{"formula": "In1 Na5 O4", "sg": "C2/m, No. 12", "xc": "GAM", "remark": "doubtful: it includes the strain energy of another functional's geometry", "energy of formation [eV/atom]": -1.1}
{"formula": "indium monosulfide (InS)", "sg": "Pnnm, No. 58", "xc": "DFT (PBEsol)", "remark": "doubtful: it relaxed to a cell whose proportions differ from the given one's by over 8%", "theoretical smallest direct gap [eV]": 1.468, "observed": "smallest direct gap 2.58 eV (orthorhombic, single crystal, 10 K, optical absorption)"}
{"formula": "Hf4 N1", "sg": "Pm-3m, No. 221", "xc": "PBEsol+SOC", "lowest optical phonon at the zone centre (negative if imaginary) [cm⁻¹]": 120.2}
{"formula": "Bi4 K3 Mg4 Rb1", "sg": "I4mm, No. 107", "xc": "DFT (r2SCAN)", "highest zone-centre vibration of the computed cell [cm⁻¹]": 252.2, "energy of mixing from RbMgBi and KMgBi in the P4/nmm structure [meV/atom]": 1.795}
{"formula": "Au1 Ni4 Sc1", "sg": "F-43m, No. 216", "case": "uniaxially strained by +3.6% along [111], zero transverse strain", "xc": "r2SCAN+SOC", "density of states within about 0.2 eV of the Fermi level [states/eV per atom]": 0.987, "energy relative to the unstrained cell [meV/atom]": 14.26, "uniaxial stress, positive in tension [GPa]": 9.639}
{"formula": "Al5 Cu4 Rh1", "sg": "P4/m, No. 83", "xc": "LAK", "density of states within about 0.2 eV of the Fermi level [states/eV per atom]": 0.226}
{"formula": "H1 In1 Rb1 Sb1", "sg": "P3m1, No. 156", "xc": "DFT (PBEsol)", "mean electron mass [m_e]": 0.06}
{"formula": "At4 Hg1 In1", "sg": "I-4, No. 82", "xc": "MGGAC", "density of states within about 0.2 eV of the Fermi level [states/eV per atom]": 0.520}
{"formula": "N5 Ta1 W4", "sg": "Amm2, No. 38", "xc": "DFT (r2SCAN)", "density of states within about 0.2 eV of the Fermi level [states/eV per atom]": 0.433}
{"formula": "Ni1 Ru1 Sc2", "sg": "P4/mmm, No. 123", "xc": "SevenNet-0 (machine-learned potential)", "elastic constant C44 [GPa]": 20.99, "Poisson's ratio (Hill average)": 0.416, "longitudinal speed of sound in a polycrystal [km/s]": 4.876, "transverse speed of sound in a polycrystal [km/s]": 1.846, "elastic Debye temperature [K]": 245.7}
{"formula": "Al1 In3 N4", "sg": "P-43m, No. 215", "xc": "DFT (r2SCAN)", "volume [Å³/atom]": 14}
{"formula": "Ge1 Ru4 Zn2 Zr1", "sg": "P4/mmm, No. 123", "xc": "PBEsol+SOC", "theoretical band gap [eV]": 0.0}